[CHGNet 0.3.0 (machine-learned potential)] Li₂MnO₂F in Cc, (001) plane strained biaxially by +1%: atomic volume = 9.5 Å3/atom
[PBEsol] ScGa₃O₆ in Cm: atomic volume = 10.7 Å3/atom
[PET-OMAD-S (machine-learned potential)] Mn₃Ir in P6₃/mmc, (112̄0) plane strained biaxially by +1.6%: atomic volume = 11.5 Å3/atom
[RPBE+D3] hexagonal close-packed magnesium: atomic volume = 23.4 Å3/atom; vs observed: volume = 23.24 Å³/atom (diffraction)
[CHGNet 0.3.0 (machine-learned potential)] LaLuSc2O6 in P-3m1, -0.5% biaxial strain in the (0001) plane: atomic volume = 14.3 Å3/atom
[PBE] Sr2BiNbO6 in P4/mmm, at 5 GPa: atomic volume = 15.0 Å3/atom
[rVV10] OsIrTe₄ in P2/m: atomic volume = 26.1 Å3/atom
[PBE] wurtzite magnesium oxide in P6₃mc, (101̄0) plane strained biaxially by -2%: atomic volume = 11.9 Å3/atom; vs observed: unstrained MgO (Fm-3m): volume = 9.34 Å³/atom (296 K, diffraction)
[PBE] LiAu2 in P6/mmm: atomic volume = 18.1 Å3/atom
[revPBE+D3(BJ)] InGa4P2As3 in R3m: atomic volume = 22.6 Å3/atom
[LDA] CoPbH₃ in Cmcm, (010) plane strained biaxially by -1.2%: atomic volume = 10.2 Å3/atom
[PBE] TaRe in P4/nmm: atomic volume = 16.5 Å3/atom
[r2SCAN] Ta₄WN₅ in P6̄m2, ε_[0001] = +2%, uniaxial: atomic volume = 10.8 Å3/atom
[PET-OMat-S (machine-learned potential)] Pb₂Si₃C₃Sn₂ in R3m: atomic volume = 18.6 Å3/atom
[PBEsol] Ga₄SbAs₂P in P4̄2m, (001) plane strained biaxially by +1%: atomic volume = 23.9 Å3/atom
[vdW-DF-cx] InCu2 in P-3m1: atomic volume = 15.5 Å3/atom